Simulation summary

Crystal, Symmetry, System, experiment, Method, Remark, Result
InSbSTe2, "Cm, no. 8", -, -, LAK, doubtful: it includes the strain energy of another functional's geometry, ΔH_f 0.1 eV per atom
BaCuO2, Cmmm, +0.8% uniaxial strain along [010], -, r2SCAN+rVV10, -, volume per atom 15 Å³ per atom
Cd6SnS3Se4, "Cm, no. 8", -, -, TM, -, DOS near E_F (about ±0.4 eV) 0.063 states/eV per atom
C2H6N4Se2, P21/c, -, -, r2SCAN meta-GGA, -, hole effective mass (harmonic mean over directions) 1.419 m_0
La3InN2, "P6_3/mmc, no. 194", -, -, PET-OMat-S (machine-learned potential), without LO-TO splitting, top zone-centre optical mode 332 cm-1
SnHg2STe2, "P3m1, no. 156", -, -, SG4, -, C33 43.63 GPa; C44 13.80 GPa; Hill-averaged Poisson ratio 0.344; polycrystalline P-wave velocity 2.636 km/s; v_t (polycrystal) 1.286 km/s; Debye temperature from elastic constants 136.6 K
Ag2NiAl3, P3m1, -, -, WC, doubtful, DOS near E_F (about ±0.2 eV) 0.361 states/eV per atom
Heusler Co2FeSi, -, "+3% strain along [111], no Poisson relaxation", "unstrained Co2FeSi (L2_1 full Heusler, Fm-3m): ordered moment 2.6 μB (for Fe, 300 K, XMCD at L2)", r2SCAN meta-GGA, -, DOS near E_F (about ±0.2 eV) 0.142 states/eV per atom; spin polarization near the Fermi level 93.70 %; largest local spin magnetic moment μ_spin 3.203 μB
Eu2Zn7Al, "P-4m2, no. 115", uniaxially strained by +1% along [110], -, GGA-PBEsol, -, strain averaged over the two transverse directions -0.314 %
GeH4, "I-43m, no. 217", -, -, HSE06+D3, doubtful: two programs disagree under rev-vdW-DF2, electron band mass 1.36 m_0
Ti4Ru5Al, "P4/mmm, no. 123", -, -, DFT-LDA, -, DOS near E_F (about ±0.2 eV) 0.278 states/eV per atom
La2Rh4GaAl3, "P-4m2, no. 115", -, -, r2SCAN meta-GGA, without LO-TO splitting, top zone-centre optical mode 339 cm-1